First-principles data

* tetragonal Fe$_4$Ni (#87): r2SCAN shear modulus 75 GPa, Young's modulus 198 GPa
* trigonal La$_3$Sb$_2$S (#164): r2SCAN+rVV10, for its lowest face surface energy 0.68 J/m2, WF 3.17 eV
* monoclinic CuMg$_7$Hg$_8$O$_{16}$ (#12): r2SCANh (remark: the magnetic order is undecided) site magnetic moment (max.) 0.74 μ_B, μ$_{0M}$ 0.03 T, lowest energy among non-FM spin configurations, referenced to FM 0.0 meV per magnetic atom
* monoclinic Ge$_2$AsTe$_4$ (#12): r2SCAN+rVV10 K$_0$ 44 GPa
* monoclinic Ti$_5$NbC$_3$ (#12): r2SCAN magnetic moment 0.00 Bohr magnetons per atom
* monoclinic Ba$_2$SrWO$_6$ (#12): r2SCAN+rVV10 K$_0$ 119 GPa
* tetragonal MnGaSn (#139): r2SCAN K$_0$ 66 GPa
* monoclinic GePN$_3$ (#4): r2SCAN+rVV10 magnetic moment 0.00 Bohr magnetons per atom
* orthorhombic HfIrGe (#62): r2SCAN r2SCAN full-QHA average linear CTE at 300 K 9.5 10⁻⁶/K, degree of cancellation of the positive thermal expansivity contribution by negative-γ phonon modes at T = 300 K (r2SCAN meta-GGA) 0.00 %
* monoclinic Ti$_9$SnO$_{20}$ (#12), Co replacing Ti ($\mathrm{Co_{Ti}}$): the study of a defect (r2SCAN, against HSE06's band edges) defect formation energy at mid-gap under the most favorable growth conditions 0.60 eV
* orthorhombic trisodium orthovanadate (Na$_3$VO$_4$) (#31), (010) face, atoms: as cut: r2SCAN+rVV10 semilocal IP 5.26 eV, electron affinity (semilocal DFT) 0.79 eV
* tetragonal La$_{16}$Pd$_{31}$HgB$_{32}$C$_{16}$ (#121): r2SCAN mass density 8.01 g cm⁻³, energy relative to competing phases 49 meV atom⁻¹, energy of cohesion 5.87 eV per atom, DOS at E$_F$ 0.35 per eV per atom
* rhombohedral Sc$_3$MoO$_6$ (#148): r2SCAN+U formation energy per atom -3.42 eV per atom
* Heusler Co$_2$MnSb (#225), double counting: fixed, kelvin: 600: r2SCAN+DMFT at 600 K with a fixed double counting, paramagnetic DMFT-calculated electronic gap of the paramagnet 0.0 eV, largest long-lived local moment along one axis in paramagnetic DMFT 3.55 μ_B, largest DMFT instantaneous on-site magnetic moment (z component) 3.70 μ_B
* tetragonal LaMg$_4$Ge$_2$ (#136): r2SCAN mass density 4.07 g cm⁻³, energy relative to competing phases 33 meV atom⁻¹, energy of cohesion 3.10 eV per atom, DOS at E$_F$ 0.29 per eV per atom
* orthorhombic SrGaP (#62): HSE06 formation energy per atom -0.88 eV per atom
* tetragonal Ta$_4$MoC$_4$ (#87), (001) face: r2SCAN hydrogen adsorption energy calculated with the r²SCAN functional -0.45 eV, sulfur adsorption energy calculated with the r²SCAN functional -3.10 eV, r2SCAN adsorption energy of H relative to that of S 2.65 eV
* orthorhombic MgNi$_4$O$_8$ (#44): r2SCAN+U K$_0$ 148 GPa
* PbHo5Te5 (C2/m, No. 12): r2SCAN+rVV10 (remark: 4f moments left out) magnetic moment 0.00 Bohr magnetons per atom
* orthorhombic potassium trithiotellurite (K$_2$TeS$_3$) (#62), (011) face: r2SCAN+rVV10 (remark: about 1.2 eV less on a face of like energy) electron affinity (semilocal DFT) 3.03 eV, semilocal IP 5.47 eV
* tetragonal lithium iron dioxide (LiFeO$_2$) (#92), neutral O vacancy ($\mathrm{V_{O}}$): r2SCAN+U vacancy-induced Δμ$_{tot}$ 0.00 μ_B
* orthorhombic Ba$_3$Sb$_2$O (#55): r2SCAN+rVV10 cell volume per atom 33.5 Å^3/atom [lab value: volume 33.35 Å³/atom (293 K, diffraction)]
* L10 FePd (P4/mmm): r2SCAN formation energy of the most stable exchange antisite pair 0.44 eV
* orthorhombic Nb$_2$Ge (#62), (210) face: r2SCAN fluorine adsorption energy calculated with the r²SCAN functional -2.086 eV